Simulation summary

When AlGaIn2Te4 (Cm) is calculated with PET-OMat-S (machine-learned potential), the bulk modulus B is 13 GPa.
We ran DD-r2SCANH on Mg3ZnO4 (Pmmm) (at 16 GPa) and found that its calculated Eg^dir is 7.794 eV.
We ran DFT-HSE06 on AgCNSe (Pnnm) and found that its density ρ is 3.658 g/cc, its mean nearest-neighbour (NN) spacing is 1.590 Å, its a-axis length is 7.470 Å, its lattice parameter b is 11.60 Å, its unit-cell parameter c is 4.458 Å and its first-shell ⟨d⟩ at the Se site is 1.814 Å.
As measured, unstrained Si (Ia-3) has a volume of 18.26 Å³/atom (diffraction). When silicon (Ia-3) (-1.5% uniaxial strain along [001]) is calculated with DFT-r2SCAN, the V/N is 18.1 A^3/atom.
We ran DFT-r2SCAN on BaCa2Zn2 (Cmmm) and found that its V/N is 33.6 A^3/atom.
Measurements on SiO2 (P41212) find a volume of 14.27 Å³/atom (296 K, diffraction). When alpha-cristobalite silica (P41212) is calculated with BEEF-vdW, the V/N is 14.5 A^3/atom.
We ran AM05 on ordered Sc0.5In0.5N (P-4m2) and found that its V/N is 15.0 A^3/atom.
When Cu3Hf2Rh (P4mm) is calculated with DFT-PBEsol, the heat of formation is -0.35 eV per atom.
We ran TM on RbLaF4 (P4/mmm) and found that its CBM effective mass is 0.64 m₀.
We ran DFT-r2SCAN on AlAs3In3Sb (Pm) and found that its V/N is 28.6 A^3/atom.
When CuIn2Ni (P4/mmm) is calculated with DFT-r2SCAN, the density of states within about 0.2 eV of the Fermi energy is 0.254 states/eV per atom, the Fermi velocity averaged over the Fermi surface is 9.994 10⁵ m/s, the Drude plasma energy ħω_p averaged over directions is 6.809 eV, the basal-plane Drude plasma energy ħω_p is 6.897 eV, the unscreened plasma frequency along c is 6.628 eV and the directionally averaged resistivity–mean free path product is 11.30 10⁻¹⁶ Ω m².
We ran DFT-r2SCAN on AlBaMgSn2 (I-4m2) and found that its V/N is 28.5 A^3/atom.
When SrY2F8 (C2/m) is calculated with M08-HX, the calculated energy band gap is 12.27 eV.
We ran DFT (LDA) on WMoRu3Rh3 (Amm2) (remark: doubtful: it includes the strain energy of another functional's geometry) and found that its heat of formation is -0.20 eV per atom.
Experiment gives Bi2Se3 (R-3m) a band gap of 0.3 eV (298 K). When bismuth selenide (R-3c) is calculated with LC-ωPBE, the calculated energy band gap is 4.98 eV.
We ran HISS on Ta3ZrW2C3 (P3m1) and found that its density of states within about 0.2 eV of the Fermi energy is 0.359 states/eV per atom.